Fe2VSi [Fm-3m]
functional: r2SCAN meta-GGA
mean atomic volume: 11.2 Å3/atom
experiment: volume = 11.15 Å³/atom (diffraction)

Ni6MgCaC2 [No. 123]
functional: DFT (PBE)
E_f: -0.09 eV atom⁻¹

Bi2PtTi2 [No. 164], no spin
functional: r²SCAN+D4
calculated E_g: 0.00 eV

PtCuLiI6 [No. 5]
functional: r²SCAN+rVV10
E_f: -0.43 eV atom⁻¹

TaAgRb2S4 [No. 70]
functional: r²SCAN+rVV10
magnetization M: 0.00 μB per atom

NiYb2Si [No. 38]
functional: r2SCAN meta-GGA
mean atomic volume: 21.2 Å3/atom

LaNBr [No. 12]
functional: r²SCAN+rVV10
ρ_calc: 5.47 g cm⁻³
energy above the convex hull of competing phases: 83 meV per atom
cohesion energy: 5.31 eV atom⁻¹

K2SeO3 [No. 173]
functional: DFT (PBE)
mean atomic volume: 19.9 Å3/atom